B20 CoSi (P213), (001) biaxial strain, ε = +0.5%; PET-OMat-S (machine-learned potential); V/N: 10.9 Å³ per atom
VWS4 (P21/c), at 5 GPa; PET-OMat-S (machine-learned potential); V/N: 16.6 Å³ per atom
Nb2VN3 (C2/m), (001) biaxial strain, ε = +1%; r2SCAN; V/N: 10.1 Å³ per atom
cristobalite-like BPO4; PBE; V/N: 11.0 Å³ per atom [measured: volume 10.38 Å³/atom (diffraction)]